First-principles data

Compound, Space group, Case, experiment, Functional, Remark, Result
PtSrSbAs, Cm, -, -, DFT-PBEsol, -, "near-Fermi-level density of states (DOS, window half-width ≈ 0.4 eV) 0.335 states/eV per atom; energy relative to the Amm2 ordering 0.014 meV per atom"
Zr4HfInN4, Cm, -, -, DFT-PBEsol, -, formation energy from the elements -1.02 eV per atom
CsMnFeCl6, P-31c, -, -, WC, not the ground state; doubtful: it includes the strain energy of another functional's geometry, energy relative to the P312 ordering -0.041 meV per atom
Nb2SrBa3O9, P-3m1, shear strain of +6.75% between the [0001] and [11-20] directions, -, DFT-r2SCAN, -, strain energy Es 13.60 meV per atom; tangential stress 4.093 GPa
Cd3SnSTe3, P3m1, -, -, DFT-HSE06, -, calculated lowest direct band-gap energy E_dir 1.755 eV
SnCu2Pd2, C2/m, +2% isotropic strain within the (001) plane, -, DFT-r2SCAN, -, "near-Fermi-level density of states (DOS, window half-width ≈ 0.2 eV) 0.376 states/eV per atom; strain energy Es 2.854 meV per atom; average in-plane stress (σxx + σyy)/2 (tensile > 0) 1.806 GPa"
Y8ON, C2, +3% biaxial strain in the (010) plane, -, PET-OMat-S (machine-learned potential), -, average volume per atom 29.4 Å3/atom
Be3HgZn3Se7, R3m, -, -, SevenNet-0 (machine-learned potential), -, elastic constant C44 23.45 GPa; VRH Poisson's ratio 0.322; vL (polycrystal) 4.349 km/s; polycrystalline shear wave velocity 2.231 km/s; elastic-constant Debye temperature TD 266.2 K
SnAl4Se8, R3m, -, -, DFT-HSE06, -, calculated bandgap energy 0.66 eV
Al4CuTi2, R-3m, -, -, mBEEF, doubtful: it includes the strain energy of another functional's geometry, formation energy from the elements -0.14 eV per atom
Cu3Rh2Mo3, R32, -, -, optB88-vdW, doubtful: it includes the strain energy of another functional's geometry, formation energy from the elements 0.15 eV per atom
ZnWO4, I41/a, -, ZnWO4 (P2/c): density = 7.8 g/cm³ (experimental density), DFT-PBEsol, -, volumetric mass density 7.986 g cm⁻³; mean NN distance 1.857 angstrom; lattice parameter a 4.835 angstrom; c lattice constant 11.14 angstrom; average Zn-site bond length (8 nearest neighbors) 2.279 angstrom
SrMg, Pm-3m, -, -, GW (G₀W₀@PBE), -, calculated bandgap energy 0.00 eV
CO2, Pnma, at 1 GPa, -, DD-RSH-CAM, -, calculated lowest direct band-gap energy E_dir 12.27 eV
ScSeF, C2/m, -, -, HSE06+D3(BJ), doubtful: it includes the strain energy of another functional's geometry, formation energy from the elements -2.85 eV per atom
Ga4Ti3, Immm, uniaxial strain ∥ [100]: +2%, -, PET-OMAD-S (machine-learned potential), -, average volume per atom 15.6 Å3/atom
Cd3Mg5, Cmmm, -, -, DFT-PBEsol, -, "near-Fermi-level density of states (DOS, window half-width ≈ 0.2 eV) 0.367 states/eV per atom"
SiGe, P3m1, -, -, DFT-r2SCAN, -, average volume per atom 21.3 Å3/atom
C4H5N3O2, P1, at 4.5 GPa, -, rVV10, -, lowest zone-center optical phonon frequency (negative if imaginary) 120.8 1/cm
Ag3Al5, Cm, -, -, DFT-HSE06, -, "near-Fermi-level density of states (DOS, window half-width ≈ 0.2 eV) 0.232 states/eV per atom"
HfCrF6, I4/mmm, under 9 GPa pressure, -, DFT-PBEsol, -, highest spin moment of any atom 3.654 μB
PbNi3, Pm-3m, -, -, AM05, -, "near-Fermi-level density of states (DOS, window half-width ≈ 0.2 eV) 0.725 states/eV per atom; ⟨vF⟩ 1.327 10⁵ m/s"
MgHf3C, Pm-3m, -, -, DFT-r2SCAN, doubtful: two programs disagree under PBEsol, absorption index k at 589 nm 2.484; real part of the complex refractive index at 193 nm 1.977
hexagonal zinc telluride, P6_3mc, +3% isotropic strain within the (11-20) plane, unstrained ZnTe (P63mc): volume = 27.59 Å³/atom (diffraction), CHGNet 0.3.0 (machine-learned potential), -, average volume per atom 30.3 Å3/atom